First-principles data

vdW-DF run on chalcopyrite ZnSiP2 [I-42d] (remark: without LO-TO splitting) finished: maximum zone-center phonon frequency (no LO-TO splitting) = 460 1/cm [experiment: highest zone-centre phonon 494 cm⁻¹ (optical phonon spectroscopy)]